DFT results

HSE06 predicts that zinc replacing cadmium (Zn_{Cd}) in rhombohedral ordered Mg0.5Cd0.5Se0.5Te0.5 (R3m) (with 25% zinc) has a computed largest spacing between adjacent energy levels near the Fermi level of 1.941 eV and a computed E_gap (HOMO-LUMO) of 1.941 eV.
rMS-RPBEl gives trigonal Ba3TiSn2O9 (P-3m1) a computed largest spacing between adjacent energy levels near the Fermi level of 2.973 eV and a computed E_gap (HOMO-LUMO) of 2.973 eV.
DSH gives monoclinic LaLuNb2O8 (P2) a computed largest spacing between adjacent energy levels near the Fermi level of 6.168 eV and a computed E_gap (HOMO-LUMO) of 6.168 eV.
HSE06 predicts that silver replacing aluminum (Ag_{Al}) in gahnite (zinc aluminate) (on 1 of 8 sublattice sites) has a computed largest spacing between adjacent energy levels near the Fermi level of 1.715 eV, a computed E_gap (HOMO-LUMO) of 1.490 eV, a total spin moment ms of the cell of 2 μ_B and a maximum local spin moment of 0.832 μ_B.
Measurements on undoped MgGeO3 (Pbca) find an optical gap of 5.68 eV (polycrystal, 295 K, diffuse reflectance). AM05 predicts that lutetium replacing magnesium (Lu_{Mg}) in ilmenite-type magnesium metagermanate (R-3) (on 1 of 8 sublattice sites) has a computed largest spacing between adjacent energy levels near the Fermi level of 3.604 eV and a computed E_gap (HOMO-LUMO) of 0.000 eV.
vdW-DF-cx gives Se substituting for O (3-fold site) in Ca4Al6O13 (I-43m) (1 in 26) a computed largest spacing between adjacent energy levels near the Fermi level of 3.408 eV and a computed E_gap (HOMO-LUMO) of 3.408 eV.
In the lab, GaP (P63mc) shows a band gap of 2.19 eV (nanostructure, film, 10 K, photoluminescence excitation). r2SCAN gives vanadium replacing gallium in 2H-gallium phosphide (on 1 of 18 sublattice sites) a computed largest spacing between adjacent energy levels near the Fermi level of 1.202 eV and a computed E_gap (HOMO-LUMO) of 1.202 eV.
HSE06 gives orthorhombic Tl3NbO4 (Imm2) a computed largest spacing between adjacent energy levels near the Fermi level of 3.582 eV and a computed E_gap (HOMO-LUMO) of 3.582 eV.
r2SCAN gives silicon replacing germanium (Si_{Ge}) in tetragonal Ga2GeS (I-42d) (on 1 of 8 sublattice sites) a computed largest spacing between adjacent energy levels near the Fermi level of 1.236 eV and a computed E_gap (HOMO-LUMO) of 1.236 eV.
RS-DDH predicts that selenium replacing sulfur (Se_{S}) in monoclinic Cd3O2S (Cc) (on 1 of 6 sublattice sites) has a computed largest spacing between adjacent energy levels near the Fermi level of 1.100 eV and a computed E_gap (HOMO-LUMO) of 1.100 eV.
HSE06 gives a neutral vacant oxygen site (Va_{O}) (next to 2 Mn and 1 Ti) in monoclinic TiMnO4 (P21/c) (periodic cell with 36 atoms) a computed largest spacing between adjacent energy levels near the Fermi level of 2.069 eV, a computed E_gap (HOMO-LUMO) of 2.069 eV, a total spin moment ms of the cell of 0.000 μ_B and a maximum local spin moment of 3.333 μ_B.
When undoped SrBi2O6 (P-31m) is measured, the optical gap is 1.93 eV (diffuse reflectance). DD-r2SCANH predicts that Co substituting for Bi in SrBi2O6 (P-31m) (1 in 6) has a computed largest spacing between adjacent energy levels near the Fermi level of 3.410 eV, a computed E_gap (HOMO-LUMO) of 3.410 eV, a total spin moment ms of the cell of 2 μ_B and a maximum local spin moment of 1.969 μ_B.
r2SCAN predicts that tetragonal copper cobalt tin selenide (I-42m) has a computed largest spacing between adjacent energy levels near the Fermi level of 0.202 eV and a computed E_gap (HOMO-LUMO) of 0.202 eV.
GW (G0W0@r2SCAN) predicts that monoclinic ordered Ge1.5Si1.5N4 (Cc) has a computed largest spacing between adjacent energy levels near the Fermi level of 5.262 eV and a computed E_gap (HOMO-LUMO) of 5.262 eV.
HSE06 predicts that palladium replacing rhodium (Pd_{Rh}) in tetragonal MnRh2S4 (I41/amd) (on 1 of 8 sublattice sites) has a computed largest spacing between adjacent energy levels near the Fermi level of 0.726 eV and a computed E_gap (HOMO-LUMO) of 0.000 eV.
When Si0.5Ge0.5 (alloy, amorphous) is measured, the optical gap is 1.45 eV (film, hydrogenated a-Si,Ge:H, about 50 at.% Ge, glow discharge, Tauc plot). r2SCAN predicts that orthorhombic ordered Si0.5Ge0.5 (Pmma) has a computed largest spacing between adjacent energy levels near the Fermi level of 0.620 eV and a computed E_gap (HOMO-LUMO) of 0.620 eV.
Experimentally, BaSnO3 (Pm-3m) has a band gap of 3.1 eV (perovskite). HSE06 predicts that cubic barium stannate has a computed largest spacing between adjacent energy levels near the Fermi level of 2.512 eV and a computed E_gap (HOMO-LUMO) of 2.512 eV.
HSE06 predicts that hexagonal thallium cobalt trichloride (P63/mmc) has a computed largest spacing between adjacent energy levels near the Fermi level of 2.995 eV, a computed E_gap (HOMO-LUMO) of 2.995 eV and a maximum local spin moment of 2.694 μ_B.
HSE06 predicts that niobium replacing tantalum (Nb_{Ta}) (site 2 of 2) in hexagonal SrTa4O11 (P6322) (on 1 of 8 sublattice sites) has a computed largest spacing between adjacent energy levels near the Fermi level of 4.895 eV and a computed E_gap (HOMO-LUMO) of 4.895 eV.
Measurements on undoped GeS (Pnma) find a band gap of 1.59 eV (single crystal, room-temperature absorption). HSE06 predicts that Bi substituting for Ge in orthorhombic GeS (Pnma) (1 in 16) has a computed largest spacing between adjacent energy levels near the Fermi level of 1.055 eV and a computed E_gap (HOMO-LUMO) of 0.000 eV.
LDA gives rhombohedral Al7P6As (R3m) a computed largest spacing between adjacent energy levels near the Fermi level of 1.242 eV and a computed E_gap (HOMO-LUMO) of 1.242 eV.
In experiments on undoped V2O5 (Pmmn), the optical gap is 2.31 eV (powder, diffuse reflectance). RS-DDH predicts that hydrogen replacing oxygen (H_{O}) (1-fold site) in alpha-vanadium(V) oxide (Pmmn) (on 1 of 20 sublattice sites) has a computed largest spacing between adjacent energy levels near the Fermi level of 1.798 eV, a computed E_gap (HOMO-LUMO) of 1.078 eV, a total spin moment ms of the cell of 1 μ_B and a maximum local spin moment of 0.464 μ_B.
As measured, undoped Fe3Al2Si3 (P-1) has a band gap of 0.18 eV (polycrystal, Arrhenius plot of resistivity). PBEsol predicts that carbon replacing silicon (C_{Si}) (7-fold site) in triclinic Fe3Al2Si3 (P-1) (with 4.17% carbon) has a computed largest spacing between adjacent energy levels near the Fermi level of 0.221 eV and a computed E_gap (HOMO-LUMO) of 0.221 eV.
RS-DDH predicts that hexagonal Zn3Se2Te (P63mc) has a computed largest spacing between adjacent energy levels near the Fermi level of 1.342 eV and a computed E_gap (HOMO-LUMO) of 1.342 eV.
HSE06 predicts that monoclinic GaAlSSe2 (Cc) has a computed largest spacing between adjacent energy levels near the Fermi level of 3.232 eV and a computed E_gap (HOMO-LUMO) of 3.232 eV.
HSE12 gives iron replacing copper (Fe_{Cu}) in orthorhombic CuSbTe (Pnma) (on 1 of 8 sublattice sites) a computed largest spacing between adjacent energy levels near the Fermi level of 0.619 eV, a computed E_gap (HOMO-LUMO) of 0.619 eV, a total spin moment ms of the cell of 3 μ_B and a maximum local spin moment of 3.023 μ_B.
LDA+U predicts that monoclinic Y2C3N6 (C2/m) has a computed largest spacing between adjacent energy levels near the Fermi level of 2.290 eV and a computed E_gap (HOMO-LUMO) of 2.290 eV.
HSE06 predicts that a neutral vacant strontium site (Va_{Sr}) in monoclinic SrGeN2 (P21/c) (periodic cell with 32 atoms) has a computed largest spacing between adjacent energy levels near the Fermi level of 2.065 eV, a computed E_gap (HOMO-LUMO) of 1.316 eV, a total spin moment ms of the cell of 2 μ_B and a maximum local spin moment of 0.663 μ_B.
r2SCAN+rVV10 gives a neutral vacant selenium site (Va_{Se}) in orthorhombic WSeTe (Pmmn) (periodic cell with 24 atoms) a computed largest spacing between adjacent energy levels near the Fermi level of 0.436 eV and a computed E_gap (HOMO-LUMO) of 0.436 eV.
TASK gives antimony replacing mercury (Sb_{Hg}) in trigonal ordered Cd0.5Hg0.5Te (P3121) (on 1 of 9 sublattice sites) a computed largest spacing between adjacent energy levels near the Fermi level of 1.216 eV and a computed E_gap (HOMO-LUMO) of 0.000 eV.
LDA gives bromine replacing chlorine (Br_{Cl}) (site 1 of 3) in monoclinic tungsten tetrachloride (C2/m) (on 1 of 24 sublattice sites) a computed largest spacing between adjacent energy levels near the Fermi level of 0.771 eV and a computed E_gap (HOMO-LUMO) of 0.092 eV.
Experiment gives TiS3 (P21/m) a band gap of 1.3 eV. DD-RSH-CAM predicts that monoclinic titanium trisulfide (P21/m) has a computed largest spacing between adjacent energy levels near the Fermi level of 1.157 eV and a computed E_gap (HOMO-LUMO) of 1.157 eV.